Simulation summary

[DFT-r2SCAN] orthorhombic Ba2Sr4Ge3N4 (Ccce, orthorhombic), temperature: 300 (remark: without scattering by electrons; metallic, and in good metals electrons carry most of the heat; the lattice part leaves out scattering by electrons, so may be too high): phonon thermal conductivity κ_ph in the direction where it is highest, from the Boltzmann equation with r2SCAN at 300 K = 1.84 W m-1 K-1, isotropic average of the lattice thermal conductivity tensor at 300 K without isotopic disorder (phonon Boltzmann equation, r2SCAN meta-GGA) = 1.56 W m-1 K-1, phononic thermal conductivity κ_ph parallel to the crystallographic a axis at 300 K from the BTE at the r2SCAN level = 1.03 W m-1 K-1, κ_lat,b (300 K, BTE, r2SCAN) = 1.84 W m-1 K-1, c-axis κ_lat at 300 K from first-principles Boltzmann transport (r²SCAN) = 1.80 W m-1 K-1
[DFT-r2SCAN] monoclinic magnesium antimonide (Mg3Sb2) (C2/m, monoclinic), temperature: 300: phonon thermal conductivity κ_ph in the direction where it is highest, from the Boltzmann equation with r2SCAN at 300 K = 0.70 W m-1 K-1, isotropic average of the lattice thermal conductivity tensor at 300 K without isotopic disorder (phonon Boltzmann equation, r2SCAN meta-GGA) = 0.68 W m-1 K-1, Γ_4ph/Γ_total of heat-carrying phonons at 300 K (r2SCAN, BTE) = 15.0 %, r2SCAN BTE mean free path Λ_50 at 50% thermal conductivity accumulation at 300 K = 9.5 nm, phononic thermal conductivity κ_ph parallel to the crystallographic a axis at 300 K from the BTE at the r2SCAN level = 0.69 W m-1 K-1, κ_lat,b (300 K, BTE, r2SCAN) = 0.66 W m-1 K-1; vs observed: Mg3Sb2 (P-3m1): thermal conductivity = 1.55 W/(m K) (single crystal, in the basal plane, steady state below 300 K)
[r²SCAN+rVV10] orthorhombic MgCdSb4 (F222, orthorhombic), temperature: 300: phonon thermal conductivity κ_ph in the direction where it is highest, from the Boltzmann equation with r2SCAN at 300 K = 2.90 W m-1 K-1, isotropic average of the lattice thermal conductivity tensor at 300 K without isotopic disorder (phonon Boltzmann equation, r2SCAN meta-GGA) = 2.39 W m-1 K-1, Γ_4ph/Γ_total of heat-carrying phonons at 300 K (r2SCAN, BTE) = 13.9 %, r2SCAN BTE mean free path Λ_50 at 50% thermal conductivity accumulation at 300 K = 48.8 nm, phononic thermal conductivity κ_ph parallel to the crystallographic a axis at 300 K from the BTE at the r2SCAN level = 1.71 W m-1 K-1, κ_lat,b (300 K, BTE, r2SCAN) = 2.49 W m-1 K-1
[DFT-r2SCAN] BCT-zinc oxide: phonon thermal conductivity κ_ph in the direction where it is highest, from the Boltzmann equation with r2SCAN at 300 K = 28.65 W m-1 K-1, lattice heat conductivity over linear thermal expansivity (λ_lat/α) at 300 K with the r2SCAN functional = 7.70 MW/m
[r²SCAN+rVV10] ZnGaAsS (R3m), temperature: 300: phonon thermal conductivity κ_ph in the direction where it is highest, from the Boltzmann equation with r2SCAN at 300 K = 22.13 W m-1 K-1, isotropic average of the lattice thermal conductivity tensor at 300 K without isotopic disorder (phonon Boltzmann equation, r2SCAN meta-GGA) = 22.59 W m-1 K-1, Γ_4ph/Γ_total of heat-carrying phonons at 300 K (r2SCAN, BTE) = 10.5 %, r2SCAN BTE mean free path Λ_50 at 50% thermal conductivity accumulation at 300 K = 203.9 nm, phononic thermal conductivity κ_ph parallel to the crystallographic a axis at 300 K from the BTE at the r2SCAN level = 22.13 W m-1 K-1, κ_lat,b (300 K, BTE, r2SCAN) = 22.13 W m-1 K-1
[DFT-r2SCAN] tetragonal Ag2MgGeTe4 (I-42m, tetragonal), temperature: 300: phonon thermal conductivity κ_ph in the direction where it is highest, from the Boltzmann equation with r2SCAN at 300 K = 1.22 W m-1 K-1, isotropic average of the lattice thermal conductivity tensor at 300 K without isotopic disorder (phonon Boltzmann equation, r2SCAN meta-GGA) = 1.11 W m-1 K-1, 4-phonon to total scattering rate ratio τ_4ph⁻¹/τ_tot⁻¹ for heat-carrying modes at 300 K (r2SCAN) = 25 %, r2SCAN BTE mean free path Λ_50 at 50% thermal conductivity accumulation at 300 K = 23.2 nm, phononic thermal conductivity κ_ph parallel to the crystallographic a axis at 300 K from the BTE at the r2SCAN level = 1.22 W m-1 K-1, κ_lat,b (300 K, BTE, r2SCAN) = 1.22 W m-1 K-1
[r²SCAN+rVV10] rhombohedral Al7Te10 (R32, rhombohedral): phonon thermal conductivity κ_ph in the direction where it is highest, from the Boltzmann equation with r2SCAN at 300 K = 1.86 W m-1 K-1
[DFT-r2SCAN] monoclinic Pb3BiNiNb3O13 (Pc, monoclinic), temperature: 300 (remark: without scattering by spins): phonon thermal conductivity κ_ph in the direction where it is highest, from the Boltzmann equation with r2SCAN at 300 K = 1.38 W m-1 K-1, isotropic average of the lattice thermal conductivity tensor at 300 K without isotopic disorder (phonon Boltzmann equation, r2SCAN meta-GGA) = 1.19 W m-1 K-1, phononic thermal conductivity κ_ph parallel to the crystallographic a axis at 300 K from the BTE at the r2SCAN level = 1.12 W m-1 K-1, κ_lat,b (300 K, BTE, r2SCAN) = 1.38 W m-1 K-1, c-axis κ_lat at 300 K from first-principles Boltzmann transport (r²SCAN) = 1.06 W m-1 K-1